| Formula | Symmetry | System | expt. | Method | Remark | CBM depth below vacuum [eV] |
|---|---|---|---|---|---|---|
| CuPt-ordered InGaSb2 | R3m | (11-20) surface, 11.4 Å film | - | HSEsol | - | 4.0 |
| SnSe2 | Fd-3m | (001) surface, 5.5 Å film | SnSe2 (P-3m1): electron affinity = 5.18 eV (n-type) | DFT-PBE | - | 4.9 |
| monoclinic HfSnS4 | P2/m | ultrathin sheet, thickness 1 layer | - | DFT (LDA) | - | 6.5 |
| (001) beta-TaNO surface | P2_1/c | 5.2 Å thin film | - | DFT-PBE | - | 4.6 |
| SrCaTi2O6 | I-42m | (100) surface, 10.8 Å film | - | DFT-PBEsol | - | 3.7 |
| hexagonal tungsten disulfide | P6_3/mmc | ultrathin sheet, 2-layer slab | WS2 (R3m): electron affinity = 3.62 eV (film, 1 layer, inverse photoemission with UPS) | optB88-vdW | - | 4.2 |
| GaTe | R3m | sheet, 2 layers | - | DFT (LDA) | doubtful | 4.3 |
| ZnTe | F-43m | (110) surface, 8.7 Å film | ZnTe (cubic, F-43m): electron affinity = 3.5 eV | HSE06@PBE | - | 3.2 |